Au₄BSi (#12) | hybrid DFT (HSE06) | density of states within about 0.2 eV of the Fermi level: 0.245 states/eV per atom
TiNi₂Pt (#123) | r2SCAN-L | density of states within about 0.2 eV of the Fermi level: 0.334 states/eV per atom | mean Fermi velocity: 2.376 10⁵ m/s
CoNi₄ (#139) | TASK | density of states within about 0.2 eV of the Fermi level: 1.148 states/eV per atom | spin polarisation near the Fermi level: -79.72 % | largest spin moment on one atom: 1.945 μB
Sc4BiS3 (I4/mmm), -1% uniaxial strain along [110] | MS0 | density of states within about 0.2 eV of the Fermi level: 0.470 states/eV per atom
Hf₅Os₄Co (#123), biaxially strained by +1.5% in the (001) plane | DFT (r2SCAN) | density of states within about 0.2 eV of the Fermi level: 0.297 states/eV per atom
HgZn₄As₃ (#166) | SCAN+rVV10 | density of states within about 0.2 eV of the Fermi level: 0.252 states/eV per atom
β-MnO₂ | DFT-PBEsol | density of states within about 0.2 eV of the Fermi level: 0.241 states/eV per atom | largest spin moment on one atom: 2.133 μB; vs expt.: ordered moment = 2.34 μB (rutile, for Mn, neutron scattering)
MoSn₂S₂Se₄ (#156) | OFR2 | density of states within about 0.2 eV of the Fermi level: 0.203 states/eV per atom
CrV3P4 (Pm), +2% biaxial strain in the (001) plane, other dimensions held | r2SCAN+rVV10 | density of states within about 0.2 eV of the Fermi level: 0.535 states/eV per atom
anti-CdI2-type Ta₂C, biaxially strained by -4.5% in the (10-10) plane | hybrid DFT (HSE06) | density of states within about 0.2 eV of the Fermi level: 0.131 states/eV per atom
CuAu-type NiPt, strained +1.5% in shear between [001] and [100] | DFT (LDA) | density of states within about 0.2 eV of the Fermi level: 1.756 states/eV per atom | mean Fermi velocity: 2.929 10⁵ m/s | spin polarisation near the Fermi level: -24.70 % | largest spin moment on one atom: 0.486 μB | energy relative to the unstrained cell: 1.269 meV/atom | shear stress: 2.124 GPa; vs expt.: unstrained Ni0.5Pt0.5 (alloy, Fm-3m): ordered moment = 0.28 μB (for Ni, magnetic diffuse neutron scattering)
SrRh₄P₃ (#123), strained +2.4% in shear between [110] and [001] | MS1 | density of states within about 0.2 eV of the Fermi level: 0.316 states/eV per atom